Calculated properties

PBEsol gives PrNi (Cmcm, No. 63) a lattice parameter along the a axis of 3.818 angstrom, a unit-cell edge length b of 10.529 angstrom and a unit-cell edge length c of 4.257 angstrom. Experiment gives PrNi (Cmcm) a = 3.831, b = 10.543, c = 4.369 Å (diffraction, on the paper's own axes).
LDA gives B2 thallium(I) bromide a top Γ-point phonon frequency ν_max with the long-range dipole-dipole (LO-TO) correction of 113 1/cm and a zone-center LO phonon frequency of 113 1/cm. Measurements on it find a zone-centre LO phonon of 101 cm⁻¹ (infrared reflectivity oscillator fit).